* Ti$_2$Fe$_2$Ir$_2$AlGa [P$\bar{4}$m2], 1/1 superlattice: PET-OMat-S (machine-learned potential) atomic volume 13.4 Å^3/atom
* NbIrSi [F$\bar{4}$3m]: MS-B86bl enthalpy of formation -0.73 eV per atom
* caesium manganese bromide [P6$_3$/mmc]: r²SCAN+rVV10 (remark: not the ground state) max. atomic spin moment m$_s$ 4.586 Bohr magnetons; vs experimental value: ordered moment 3.3 μB (for Mn, neutron diffraction)
* Li$_3$AgH$_4$Se$_2$S$_2$ [P1], 1/1 superlattice: HSEsol theoretical energy band gap 3.46 eV
* MgY$_3$C [Pm$\bar{3}$m]: N12 near-Fermi-level density of states (DOS, window half-width ≈ 0.4 eV) 1.020 states/eV per atom
* Ni$_2$BC [C2/m], 2/2 superlattice: r2SCAN enthalpy of formation 0.16 eV per atom
* cubic barium lead oxide: r²SCAN-L theoretical energy band gap 0.00 eV
* CdHgOTe [I212121], 1 + 1 superlattice: PBEsol enthalpy of formation -0.40 eV per atom
* monoclinic ordered Sn0.5Ge0.5Se0.25S0.25Te0.5 [#6]: HSE06 (remark: doubtful: it includes the strain energy of another functional's geometry) enthalpy of formation -0.20 eV per atom
* PdPtSi [P4/nmm], 1/1 superlattice: HSE06 near-Fermi-level density of states (DOS, window half-width ≈ 0.4 eV) 0.230 states/eV per atom
* TiCoGe [Pnma]: r2SCAN enthalpy of formation -0.57 eV per atom
* AgInSeS [Pc], 2/2 superlattice: HSE06 (remark: doubtful: it includes the strain energy of another functional's geometry) enthalpy of formation -0.44 eV per atom